DFT results

We ran LDA (VWN) on W₄Mo₃ in C2/m and found that its computed band gap is 0.00 eV.

We ran r2SCAN on the (101) surface of WRh2 in I41/amd (7.6 Å film) and found that its computed band gap is 0.00 eV.

When the (110) surface of GeSiC in I41md (7.1 Å film) is calculated with PBEsol, the computed band gap is 0.47 eV.

When Ti₂Co₃NiSi₄ in C222 is calculated with HSE06, the computed band gap is 0.00 eV.

When Co8P8Te5Se3 in P1 is calculated with evGW@r2SCAN, the computed band gap is 1.20 eV.

We ran HSE12 on a (100)-oriented surface of InAl₄PSb₄ in I4̄ (d_slab = 9.6 Å) and found that its computed band gap is 1.15 eV.

We ran MS-B86bl on a (110)-oriented surface of NbVRu₂ in P4/mmm (d_slab = 4.1 Å) and found that its computed band gap is 0.00 eV.

When ZrS₂Br₂ in P1̄ is calculated with HSE06+D3(BJ), the computed band gap is 2.27 eV.

When CuNi₃O₄ in Fmmm is calculated with r2SCAN-L, the computed band gap is 0.00 eV.

We ran HSE06 on a (010)-oriented surface of Ca₂O₂Cl₃ in C2/m (d_slab = 8.0 Å) and found that its computed band gap is 0.28 eV.

When La₂HfZrPt₂ in Ibam is calculated with HISS, the computed band gap is 0.00 eV.

When a sheet of stannous selenide in P2₁/m (4-layer stack) is calculated with EV93 (remark: doubtful: the cells may differ in a second way, such as a distortion that only some of them made, so their differences needn't come from the stated change), the computed band gap is 0.74 eV. As measured, SnSe (alpha phase, Pnma) has a band gap of 1.4 eV (few layers, film, 6 layers, 4.2 K, scanning tunneling spectroscopy).

We ran r2SCAN on a (101̄0)-oriented surface of BaNi₃ in P6₃/mmc (d_slab = 10.6 Å) and found that its computed band gap is 0.00 eV.

When a (0001)-oriented surface of Mg₂Sc₃Pd₄ in P3̄m1 (d_slab = 8.7 Å) is calculated with r2SCAN, the computed band gap is 0.00 eV.

When a (100) film of Ti₂Pd₂In (~11 Å thick, indexed on the ordered crystal's axes) is calculated with vdW-DF-cx, the computed band gap is 0.00 eV.

When a (101̄0)-oriented surface of Zn₃SeTe₂ in P6₃mc (d_slab = 7.2 Å) is calculated with LDA, the computed band gap is 1.62 eV.

We ran HSE06 on a (001) film of BaMgS₂ (~9 Å thick, indexed on the ordered crystal's axes, outermost Ba replaced by Pb) and found that its computed band gap is 2.27 eV.

When a (001)-oriented surface of In₂Sn in C2/m (d_slab = 6.5 Å) is calculated with PBEsol, the computed band gap is 0.00 eV.

We ran HSE12s on Sc₂In₂Ga₃N₇ in Cm and found that its computed band gap is 2.98 eV.

When a (110)-oriented surface of Sc₂PdAg in P4/mmm (d_slab = 7.0 Å) is calculated with vdW-DF3-opt2, the computed band gap is 0.00 eV.

When a (001)-oriented surface of Al₂V₂O₇ in C2/c (d_slab = 4.8 Å) is calculated with HSE06, the computed band gap is 2.98 eV.

We ran HSE12+SOC on Y₃ScPt₄Ag₄ in Cm and found that its computed band gap is 0.00 eV.

We ran rev-vdW-DF2 on Zr₂Pt₂Te₃Se₅ in Pm and found that its computed band gap is 0.00 eV.

When a (11-20) film of Rb₄BeP₂ (~9 Å thick, indexed on the ordered crystal's axes, outermost Be replaced by Cd) is calculated with HSE06, the computed band gap is 0.83 eV.